Calculations on Rb₂PtH₆ (space group Fm-3m) (in the unit cell of Cs₂PtH₆) with PBEsol (remark: doubtful) yield a shear modulus (Hill average) of 5.94 GPa, a Young's modulus (Hill average) of 14.63 GPa, an elastic constant C11 of 18.89 GPa, an elastic constant C12 of 4.19 GPa, an elastic constant C44 of 5.15 GPa and a Poisson's ratio (Hill average) of 0.232.

Calculations on TiSiC₂ (space group P3m1) with PET-OMAD-S (machine-learned potential) yield a shear modulus (Hill average) of 76.21 GPa, a Young's modulus (Hill average) of 200.5 GPa, an elastic constant C11 of 324.9 GPa, an elastic constant C12 of 109.9 GPa, an elastic constant C13 of 103.8 GPa and an elastic constant C33 of 342.3 GPa.

With EAM (force field), we obtain for PtPdNi₂ (space group C2/m) a shear modulus (Hill average) of 57.07 GPa, a Young's modulus (Hill average) of 156.2 GPa, a Poisson's ratio (Hill average) of 0.368, a longitudinal speed of sound in a polycrystal of 4.493 km/s, a transverse speed of sound in a polycrystal of 2.053 km/s and an elastic Debye temperature of 294.1 K.

Calculations on Ga3P2As (space group Imm2) with GFN1-xTB (tight binding) yield a shear modulus (Hill average) of 35.00 GPa, a Young's modulus (Hill average) of 89.00 GPa, a Poisson's ratio (Hill average) of 0.272, a Vickers hardness (empirical estimate) of 5.285 GPa, a longitudinal speed of sound in a polycrystal of 5.169 km/s and a transverse speed of sound in a polycrystal of 2.895 km/s.

With r2SCAN+D3(BJ), we obtain for NaHgP (space group P6₃mc) a shear modulus (Hill average) of 14.85 GPa, a Young's modulus (Hill average) of 38.92 GPa, an elastic constant C11 of 100.5 GPa, an elastic constant C12 of 43.84 GPa, an elastic constant C13 of 7.17 GPa and an elastic constant C33 of 39.44 GPa.

Calculations on Pd2Au2In3Sn (space group Amm2) with MACE-MPA-0 (machine-learned potential) yield a shear modulus (Hill average) of 17.15 GPa, a Young's modulus (Hill average) of 47.59 GPa, a Poisson's ratio (Hill average) of 0.387, a longitudinal speed of sound in a polycrystal of 2.934 km/s, a transverse speed of sound in a polycrystal of 1.258 km/s and an elastic Debye temperature of 154.7 K.

Calculations on In₂GaSb₃ (space group P3m1) with PET-OMat-S (machine-learned potential) yield a shear modulus (Hill average) of 18.81 GPa, a Young's modulus (Hill average) of 48.37 GPa, an elastic constant C11 of 66.30 GPa, an elastic constant C12 of 25.64 GPa, an elastic constant C13 of 19.93 GPa and an elastic constant C33 of 74.39 GPa.

With MACE-MPA-0 (machine-learned potential), we obtain for VNbC₂ (space group P-6m2) a shear modulus (Hill average) of 54.16 GPa, a Young's modulus (Hill average) of 149.5 GPa, an elastic constant C11 of 248.4 GPa, an elastic constant C12 of 221.0 GPa, an elastic constant C13 of 108.1 GPa and an elastic constant C33 of 518.5 GPa.

With SevenNet-l3i5 (machine-learned potential), we obtain for VCrN₂ (space group P4/mmm) a shear modulus (Hill average) of 51.23 GPa, a Young's modulus (Hill average) of 144.9 GPa, an elastic constant C11 of 338.9 GPa, an elastic constant C12 of 301.9 GPa, an elastic constant C13 of 187.9 GPa and an elastic constant C33 of 498.6 GPa.

With PET-OMat-S (machine-learned potential), we obtain for MoGa₂B₂ (space group Imm2) a shear modulus (Hill average) of 48.04 GPa, a Young's modulus (Hill average) of 129.9 GPa, a Poisson's ratio (Hill average) of 0.352, a longitudinal speed of sound in a polycrystal of 5.584 km/s, a transverse speed of sound in a polycrystal of 2.668 km/s and an elastic Debye temperature of 383.4 K.

Calculations on half-Heusler TiNiSi with PET-OMat-S (machine-learned potential) yield a shear modulus (Hill average) of 90.04 GPa, a Young's modulus (Hill average) of 222.2 GPa, an elastic constant C11 of 256.4 GPa, an elastic constant C12 of 80.35 GPa, an elastic constant C44 of 91.41 GPa and a Poisson's ratio (Hill average) of 0.234.

With PET-OMat-S (machine-learned potential), we obtain for ZnAl₂SnN₄ (space group Pm) a shear modulus (Hill average) of 88.23 GPa, a Young's modulus (Hill average) of 222.7 GPa, a Poisson's ratio (Hill average) of 0.262, a longitudinal speed of sound in a polycrystal of 7.407 km/s, a transverse speed of sound in a polycrystal of 4.205 km/s and an elastic Debye temperature of 604.0 K.

With PET-MAD-S 1.6 (machine-learned potential), we obtain for In₄AlGa₃N₇As (space group Pm) a shear modulus (Hill average) of 68.09 GPa and a Young's modulus (Hill average) of 176.2 GPa.

With WC, we obtain for Cu2InAlO4 (space group P-3m1) (on the lattice of Cu2InGaO4) a shear modulus (Hill average) of 41.44 GPa, a Young's modulus (Hill average) of 111.8 GPa, an elastic constant C11 of 166.1 GPa, an elastic constant C12 of 68.11 GPa and an elastic constant C13 of 86.89 GPa.

With SevenNet-l3i5 (machine-learned potential), we obtain for HfTi₄N₅ (space group C2/m) a shear modulus (Hill average) of 136.5 GPa and a Young's modulus (Hill average) of 352.5 GPa. In the lab, Ti0.8Hf0.2N (alloy, Fm-3m) shows a Young's modulus of 447 GPa (film, Berkovich nanoindentation).

With GFN1-xTB (tight binding), we obtain for lonsdaleite elemental silicon a shear modulus (Hill average) of 44.65 GPa, a Young's modulus (Hill average) of 113.5 GPa, an elastic constant C11 of 150.3 GPa, an elastic constant C12 of 53.75 GPa, an elastic constant C13 of 41.74 GPa and an elastic constant C33 of 170.9 GPa. Experimentally, Si (Fd-3m) has a shear modulus of 65 GPa and a Young's modulus of 162 GPa.